{"formula": "BiS2", "sg": "P21", "xc": "DD-RSH-CAM+SOC", "calculated band-gap energy [eV]": 1.0, "measured": "BiS2 (monoclinic high-pressure phase, C2/m): band gap = 1.1 eV (powder, UV-Vis-NIR spectroscopy)"}
{"formula": "tetragonal YOF", "sg": "P4/nmm", "xc": "HSE", "calculated band-gap energy [eV]": 6.6, "measured": "YOF (R-3m): band gap = 7.2 eV (powder)"}